DFT results

PET-OMat-S (machine-learned potential) gives CoAg3Cu2 (space group P4mm) a lowest optical phonon at the zone centre (negative if imaginary) of 64.55 cm⁻¹. PBE0@PBE gives ordered Sn0.75Si0.25O2 (space group No. 10) (at 10 GPa) a theoretical smallest direct gap of 4.541 eV. PET-OMat-S (machine-learned potential) gives CoAgCu3 (space group No. 107) a lowest optical phonon at the zone centre (negative if imaginary) of 81.83 cm⁻¹. GGA-PBEsol predicts that CdHg2S3 (space group No. 8) (-1% biaxial strain in the (100) plane) has a longest distance from S to its first shell of neighbours of 2.544 Å and a strain normal to the (100) plane of 0.965 %. r²SCAN+rVV10 predicts that RhCo2Ni (space group No. 25) has a density of states within about 0.2 eV of the Fermi level of 0.758 states/eV per atom, a spin polarisation near the Fermi level of -57.23 % and a largest spin moment on one atom of 2.029 μB. PBE+D3(BJ) gives InGaS2 (space group R3m) a lowest optical phonon at the zone centre (negative if imaginary) of 56.87 cm⁻¹. GGA-PBEsol gives Al2AsSb (space group P3m1) a theoretical smallest direct gap of 0.409 eV. HSE06@PBE gives Ca2BiTaO6 (space group No. 87) (at 10 GPa) a theoretical smallest direct gap of 3.554 eV. GGA-PBEsol predicts that In2GaPAs2 (space group No. 8) has a shear modulus (Hill average) of 32.37 GPa, a Young's modulus (Hill average) of 82.82 GPa, a Poisson's ratio (Hill average) of 0.279, a Vickers hardness (empirical estimate) of 4.889 GPa, a longitudinal speed of sound in a polycrystal of 4.488 km/s and a transverse speed of sound in a polycrystal of 2.484 km/s. r²SCAN predicts that scandium orthotantalate (space group No. 115) (on the lattice of YTaO4) has a hole mass (harmonic mean over directions) of 1.536 m_e. PBE0 gives germanium(IV) oxide (space group No. 141) (on the lattice of TiO2) a theoretical band gap of 3.97 eV. When unstrained GeO2 (rutile, P42/mnm) is measured, the band gap is 4.68 eV (10 K, optical absorption). optB86b-vdW predicts that Pb6C5Ge (space group Pmm2) has a density of states within about 0.4 eV of the Fermi level of 0.122 states/eV per atom. GGA-PBE gives nickel(IV) oxide (space group No. 227) a lattice constant a of 7.984 Å, a density of 4.735 g/cm³, a mean distance to the nearest neighbour of 1.887 Å, a shortest distance from O to its first shell of neighbours of 1.887 Å and a longest distance from O to its first shell of neighbours of 1.887 Å. PBE+D4 gives Li2AuP (space group No. 194) a density of states within about 0.2 eV of the Fermi level of 0.070 states/eV per atom. GGA-PBE predicts that a nanosheet of hafnium(IV) sulfide (+1.5% biaxial strain in its plane) has a lowest optical phonon at the zone centre (negative if imaginary) of 137.8 cm⁻¹. GGA-PBE gives HfV2Au4Si4 (space group No. 71) a net moment of 0.00 μB/atom. r²SCAN predicts that α-SnCN2H5I3 (space group No. 38) has a lattice constant a of 6.460 Å, a lattice constant b of 9.036 Å, a lattice constant c of 8.925 Å, a density of 3.471 g/cm³, a mean distance to the nearest neighbour of 1.689 Å and a shortest distance from Sn to its first shell of neighbours of 2.966 Å. Experiment gives it a = 6.329, b = 8.955, c = 8.946 Å (340 K, diffraction, on the paper's own axes). GW (G0W0 from PBE) gives Al2PAs (space group P3m1) a theoretical band gap of 2.42 eV. GGA-PBE predicts that CdMn2SnO6 (space group R3) has a volume of 11.8 Å³/atom. r²SCAN predicts that ordered Ba0.5Sr0.5ZrO3 (space group No. 123) (+3% biaxial strain in the (001) plane) has a theoretical band gap of 3.54 eV. PBE+D3 gives ordered Cd0.8Hg0.2S (space group No. 186) a hole mass (harmonic mean over directions) of 0.374 m_e. PET-OMAD-S+D3(BJ) (machine-learned potential) predicts that ordered WSe1.75Te0.25 (space group No. 156) (+1% biaxial strain in the (0001) plane) has a volume of 19.6 Å³/atom. r²SCAN predicts that NaBa4V3O12 (space group Im-3m) has a net moment of 0.00 μB/atom. MACE-MPA-0 (machine-learned potential) gives In4GaN3As2 (space group No. 160) (at 20 GPa) a volume of 15.6 Å³/atom. LDA predicts that SnPb2CGe2 (space group No. 119) has a density of states within about 0.2 eV of the Fermi level of 0.288 states/eV per atom. GGA-PBE predicts that ordered Ge0.5Si0.5O2 (space group No. 69) (at 12 GPa) (remark: doubtful) has a hole mass (harmonic mean over directions) of 1.804 m_e. BLYP predicts that NaSr2Ta3O10 (space group No. 123) has a theoretical band gap of 2.09 eV. r²SCAN gives PbSiGe2 (space group No. 115) (P222 order) (remark: doubtful: it includes the strain energy of another functional's geometry) an energy relative to the P-4m2 order of -0.009 meV/atom. SevenNet-0 (machine-learned potential) gives 4H-carborundum (space group No. 186) a bulk modulus of 207 GPa. Experiment gives SiC (P63mc) a bulk modulus of 220 GPa (4H, 300 K). GGA-PBEsol predicts that Hf2NbTi5Si8 (space group No. 25) (-1.2% biaxial strain in the (010) plane) has a density of states within about 0.4 eV of the Fermi level of 0.586 states/eV per atom, an energy relative to the unstrained cell of 2.310 meV/atom and a mean in-plane stress, positive in tension of -1.828 GPa. GGA-PBE predicts that ZrVW (space group Imma) (+1.2% biaxial strain in the (010) plane) has a lattice constant a of 5.374 Å, a lattice constant b of 5.249 Å, a lattice constant c of 7.569 Å, a density of 10.14 g/cm³, a mean distance to the nearest neighbour of 2.795 Å and a shortest distance from Zr to its first shell of neighbours of 3.096 Å. GGA-PBE gives BaAg2S2 (space group P-3m1) a volume of 24.3 Å³/atom. In experiments on it, the volume is 23.97 Å³/atom (diffraction).